Benchmark for Tl2Ti(IO3)6 (R-3)

Volume. Calculations give 16.09 Å³/atom with DFT-r2SCAN. In the lab it is 15.88 Å³/atom (296 K, diffraction).